First-principles data

## InAlScYN4 (No. 8)
PBE results
me*: 0.43 m_0

## MgGaInO4 (No. 160), (0001) biaxial strain, ε = +1.5%
PET-OMat-S (machine-learned potential) results
energy difference ΔE with respect to the unstrained lattice: 4.171 meV/atom
⟨σ∥⟩ (tension positive): 3.594 GPa

## ordered CuIn0.5Ga0.5O2 (No. 164)
PBEsol results
heat of formation: -1.2 eV/atom

## MnAu4O4 (No. 121), ε_[001] = +0.75%, uniaxial
MACE-MPA-0 (machine-learned potential) results
mean atomic volume: 16 Å³/atom

## AgSb2Au (No. 65), 1.5 GPa
PBE results
mean atomic volume: 23 Å³/atom

## GaTe, sheet, +1.5% biaxial strain in its plane
rev-vdW-DF2 results
remark: doubtful
me*: 0.12 m_0

## cubic ceria, (001) biaxial strain, ε = -0.5%
PBEsol results
mean atomic volume: 13 Å³/atom
experiment: unstrained CeO2 (Fm-3m): volume 13.18 Å³/atom (298 K, diffraction)

## CsSnI3 (P4/mbm)
PBEsol results
me*: 0.12 m_0

## GaBNP (P3m1)
PET-MAD-S 1.6+D3(BJ) (machine-learned potential) results
heat of formation: -0.6 eV/atom

## SnSi2Ge3 (No. 44), ε_[001] = -1%, uniaxial
PBEsol results
energy difference ΔE with respect to the unstrained lattice: 0.682 meV/atom
tension-positive uniaxial stress: -0.884 GPa

## alpha-hafnium
PBEsol+SOC results
DOS within ~0.2 eV of EF: 0.826 states/eV per atom
avg. Fermi velocity vF: 3.569 10⁵ m/s

## CuAu-type copper indium sulfide, ε_[100] = +1%, uniaxial
PET-OMAD-S (machine-learned potential) results
energy difference ΔE with respect to the unstrained lattice: 0.481 meV/atom
tension-positive uniaxial stress: 0.744 GPa

## Ga5CoHf (No. 123), (001) plane strained biaxially by +1%, remaining dimensions unchanged
MACE-MPA-0 (machine-learned potential) results
energy difference ΔE with respect to the unstrained lattice: 2.439 meV/atom
⟨σ∥⟩ (tension positive): 2.373 GPa

## CsSbO2 (No. 15)
PBEsol results
heat of formation: -1.6 eV/atom

## PtTaSe4 (No. 12)
rev-vdW-DF2 results
heat of formation: -0.5 eV/atom

## NbFeSn2O6 (No. 123), 3 GPa
PBEsol results
mean atomic volume: 12 Å³/atom

## Ag3Mn (No. 65)
PBEsol results
remark: not the ground state
mass density: 9.722 g/cm³
mean nearest-neighbour (NN) spacing: 2.832 Å
unit-cell parameter a: 5.686 Å
lattice constant b: 7.959 Å
unit cell dimension c: 2.857 Å
average of the 12 shortest interatomic distances from the Ag site: 2.838 Å

## In2AlBN4 (Cm), on the lattice of Ga2AlBN4
AM05 results
calculated VBM–CBM gap: 1.3 eV

## VWC2 (No. 156)
PBE results
heat of formation: 0.2 eV/atom

## MgCdZn3O5 (R3m), +3% biaxial strain in the (10-10) plane
LDA results
calculated VBM–CBM gap: 0.3 eV

## InGa3As4 (P-43m), +2.4% biaxial strain in the (001) plane
PBE+D3 results
remark: doubtful: it includes the strain energy of another functional's geometry
energy difference ΔE with respect to the unstrained lattice: 1.722 meV/atom

## SrPbGeO4 (P212121), +1.5% biaxial strain in the (010) plane
PBE results
unit-cell parameter a: 6.181 Å
lattice constant b: 7.357 Å
unit cell dimension c: 10.25 Å
mass density: 6.151 g/cm³
mean nearest-neighbour (NN) spacing: 1.962 Å
shortest bond length from O to its first coordination sphere: 1.770 Å

## Ni2FeMn (No. 47), (100) biaxial strain, ε = -2%
PBE results
DOS within ~0.2 eV of EF: 0.936 states/eV per atom
spin polarisation near the Fermi level: -43.19 %
largest single-site spin moment (m_max): 3.255 μ_B
energy difference ΔE with respect to the unstrained lattice: 8.866 meV/atom
⟨σ∥⟩ (tension positive): -5.804 GPa

## CrZr2CN2 (No. 164)
PBE results
DOS within ~0.2 eV of EF: 0.267 states/eV per atom
spin polarisation near the Fermi level: -30.83 %
largest single-site spin moment (m_max): 2.406 μ_B
intraband plasma frequency ωp (isotropic average): 4.780 eV
in-plane Drude plasma frequency: 4.812 eV
Drude plasma energy ħω_p along the c axis: 4.716 eV

## ecandrewsite (zinc metatitanate), (11-20) biaxial strain, ε = +1.2%
rigid-ion Morse (force field) results
energy difference ΔE with respect to the unstrained lattice: 2.785 meV/atom
⟨σ∥⟩ (tension positive): 3.489 GPa

## Al3P2Sb (No. 156)
PBEsol results
elastic constant C44: 32.36 GPa
Poisson's ratio from the Hill-averaged bulk and shear moduli: 0.278
estimated Vickers hardness (empirical correlation): 5.623 GPa
polycrystalline P-wave velocity: 6.183 km/s
transverse elastic wave velocity in the polycrystal: 3.431 km/s
Debye temperature derived from elastic moduli: 399.2 K

## monoclinic indium monoselenide
PBE+D3(BJ) results
Voigt–Reuss–Hill shear modulus: 18.23 GPa
Young's modulus (Voigt–Reuss–Hill average): 46.09 GPa
E − E(R3m): -1.51 meV/atom

## cubic perovskite NdAlO3 (Pm-3m), on the lattice of GdAlO3
PBE results
calculated VBM–CBM gap: 0.0 eV

## ordered Ga0.875Al0.125Sb (No. 156)
PET-OMAD-S (machine-learned potential) results
remark: without LO-TO splitting
top zone-centre optical mode: 314 cm^-1

## Hg-1223 (Cu3Ca2Ba2HgO8)
PBE results
remark: doubtful
DOS within ~0.4 eV of EF: 0.152 states/eV per atom

## Ni3WGeSi3 (No. 6)
LDA results
DOS within ~0.2 eV of EF: 0.412 states/eV per atom

## antimony telluride (No. 62)
BLYP+D3(BJ) results
remark: doubtful
calculated VBM–CBM gap: 0.4 eV
experiment: Sb2Te3 (layered quintuple-layer structure, R-3m): band gap 0.2 eV (scanning tunneling spectroscopy)